Computed values

r²SCAN+U gives sarcopside-type Fe₃(PO₄)₂ an average volume per atom of 11.7 Å^3/atom. In experiments on it, the volume is 11.52 Å³/atom (60 K, diffraction).

GGA-PBE gives Ca8Ni [P-3m1] an average volume per atom of 38.5 Å^3/atom.

r²SCAN+rVV10 predicts that Zn₃Se₃·8H₂O [Imm2, no. 44] has an average volume per atom of 11.8 Å^3/atom.

r2SCAN meta-GGA predicts that chalcopyrite CaGeN₂ has an average volume per atom of 13.1 Å^3/atom.

r²SCAN+U predicts that MnFeP₂O₇ [Pc, no. 7] has an average volume per atom of 17.2 Å^3/atom.

GGA-PBE predicts that zircon-type TmCrO₄ has an average volume per atom of 13.0 Å^3/atom. Experiment gives TmCrO4 (I41/amd) a volume of 12.74 Å³/atom (diffraction).

r2SCAN meta-GGA predicts that LaInGa [P6₃/mmc, no. 194] has an average volume per atom of 26.8 Å^3/atom.

r2SCAN meta-GGA gives BaSrCd₄ [Imm2, no. 44] an average volume per atom of 30.5 Å^3/atom.

r²SCAN+D4 predicts that Bi2Se2S [P3m1] has an average volume per atom of 28.8 Å^3/atom.

r²SCAN+rVV10 predicts that K₃AgBr₄ [Pm-3m, no. 221] has an average volume per atom of 31.6 Å^3/atom.

GGA-PBE predicts that MnScO₃ [P2₁/c, no. 14] has an average volume per atom of 10.8 Å^3/atom.

r²SCAN+U gives KNa2Ni3O6 [Cm] an average volume per atom of 10.5 Å^3/atom.

r²SCAN0 gives trigonal Li₂ZrF₆ an average volume per atom of 10.8 Å^3/atom. Experiment gives it a volume of 11.09 Å³/atom (diffraction).

r²SCAN+rVV10 gives K₂CuAuBr₆ [P2₁/c, no. 14] an average volume per atom of 29.2 Å^3/atom.

GGA-PBE predicts that Sb₂O₃ [Fd-3m, no. 227] has an average volume per atom of 19.4 Å^3/atom. Experimentally, it has a volume of 17.10 Å³/atom (diffraction).

r²SCAN+rVV10 gives LiSrSbF₆ [Pmn2₁, no. 31] an average volume per atom of 14.4 Å^3/atom.